Simulation summary

formula; symmetry; case; functional; remark; result; measured
BiCu6SbSe8; No. 38; (001) in-plane biaxial strain of +3.6%; r²SCAN; -; "strain-induced change in total energy 8.706 meV atom⁻¹; average in-plane stress (σxx + σyy)/2 (tensile > 0) 1.642 GPa"; -
C3H6NSb; C2/c; at 2 GPa; r2SCAN+D3(BJ); -; lowest Γ-point phonon frequency excluding acoustic modes (imaginary reported as negative) 36.89 cm-1; -
ilmenite-type ZnGeO3; R-3; -2.25% biaxial strain in the (11-20) plane, other dimensions held; r²SCAN; -; "average nearest-neighbor distance 1.873 Å; distance from oxygen to the closest atom in its first coordination shell 1.845 Å; d_max from O to its first coordination shell 1.978 Å"; -
Ru7In3; C2/m; -; GGA-PBEsol; -; "density of electronic states g(E) within roughly 0.2 eV on either side of the Fermi level 1.006 states/eV per atom; G_VRH 54.54 GPa; polycrystalline Young's modulus (Hill) 151.2 GPa; Poisson's ratio (Voigt–Reuss–Hill average) 0.386; vL (polycrystal) 5.061 km/s; transverse elastic wave velocity in the polycrystal 2.179 km/s"; -
Fe2Pd3PtRe4; No. 99; -; vdW-DF-cx; -; "density of electronic states g(E) within roughly 0.2 eV on either side of the Fermi level 1.006 states/eV per atom; spin polarisation in the vicinity of the Fermi level 6.88 %; maximum spin magnetic moment on a single atom 1.812 Bohr magnetons"; -
GaO4Ta; No. 44; -; GGA-PBEsol; -; ΔEf -2.44 eV/atom; -
As3Ga4InP2; No. 44; (001) in-plane biaxial strain of -1.5%; r²SCAN; -; theoretical minimum direct band gap 1.077 eV; -
LiAg2F4; Fd-3m; -; r2SCAN+D3(BJ); -; density of electronic states g(E) within roughly 0.4 eV on either side of the Fermi level 1.411 states/eV per atom; -
CdMgSe3Zn; No. 186; at a pressure of 3 GPa; HSE; -; "strong-absorption onset (α = 10 μm⁻¹) 3.879 eV; R(589 nm) 17.11 %; refractive index at 589 nm 2.411; extinction coefficient k at 589 nm 0.001; refractive index at 193 nm 2.467; extinction coefficient k at 193 nm 1.543"; -
IrS4Tl4; No. 12; -; optB88-vdW; doubtful: it includes the strain energy of another functional's geometry; ΔEf -0.32 eV/atom; -
Na2O4PTl; No. 121; -; GGA-PBEsol; doubtful; direction-averaged hole mass mh (harmonic mean) 0.861 m₀; -
Co2PdPt; No. 123; -1% [001] uniaxial strain; GGA-PBEsol; doubtful; "magnetocrystalline anisotropy energy (positive for an easy axis) 0.291 meV atom⁻¹; uniaxial magnetocrystalline anisotropy constant Ku (positive for easy axis) 3.661 MJ/m³"; -
Au3CuIr4Ni2Pt6; No. 1; in the unit cell of Co4Pt6Ni2CuAu3; GGA-PBEsol; -; theoretical energy band gap 0.00 eV; -
Pb5S2SeTe2; No. 107; (110) in-plane biaxial strain of +2.4%; r²SCAN; -; theoretical minimum direct band gap 0.870 eV; -
CaS3Sn2; No. 164; at a pressure of 4.5 GPa; GGA-PBEsol; -; cell volume per atom 22.2 Å3/atom; -
HfSnTe6Zr; No. 148; -; rev-vdW-DF2; -; cell volume per atom 31.3 Å3/atom; -
CoNi4Pd3; No. 65; -; r²SCAN; -; magnetic moment per atom 0.78 μB per atom; -
Al2MgO4; No. 160; -3.6% [11-20] uniaxial strain; r²SCAN; -; cell volume per atom 9.3 Å3/atom; unstrained Al2MgO4 (Fd-3m): volume = 9.42 Å³/atom (diffraction)
SrBi2TiO6; R3; at 6 GPa; HSE; -; change in cell volume -7.112 %; -
BaEr2MnO5; No. 71; -; PET-OMat-S (machine-learned potential); -; "G_VRH 61.82 GPa; polycrystalline Young's modulus (Hill) 157.3 GPa; Poisson's ratio (Voigt–Reuss–Hill average) 0.272; vL (polycrystal) 5.048 km/s; transverse elastic wave velocity in the polycrystal 2.823 km/s; Debye temperature from elastic constants 384.3 K"; -
BaSrCo4P8; P4/mmm; at 6 GPa; SOGGA; -; density of electronic states g(E) within roughly 0.4 eV on either side of the Fermi level 0.538 states/eV per atom; -
Ga2MgS2Se2; No. 1; -; GGA-PBEsol; without LO-TO splitting; highest optical phonon frequency at Γ 349 cm-1; -
AsLa2Se; No. 59; -; PET-OMat-S (machine-learned potential); -; cell volume per atom 29.1 Å3/atom; -
Cl4MoOTl; No. 5; +1% [001] uniaxial strain; HSE; -; theoretical energy band gap 1.69 eV; -